DFT results

rhombohedral Bi1 Sb1 Se1 Te2 (R3m), atomically thin sheet, 1 layer by r²SCAN → theoretical min. direct gap 1.281 eV
TiSnS4 (Imma), (110) surface, 10.2 Å film by HSE → theoretical min. direct gap 1.686 eV
(010)-oriented orthorhombic Bi1 I1 Se1 surface (Pnma), 4.2 Å film by RPBE → theoretical min. direct gap 1.912 eV [expt.: Bi1 I1 Se1 (Pnma): smallest direct gap 1.39 eV (film, room-temperature photoluminescence peak)]
(001)-oriented tetragonal Bi1 Ca2 surface (I4/mmm), 8.5 Å film by GGA-PBE (remark: doubtful: the gap is so narrow that the bands may be crossed or inverted) → theoretical min. direct gap 0.271 eV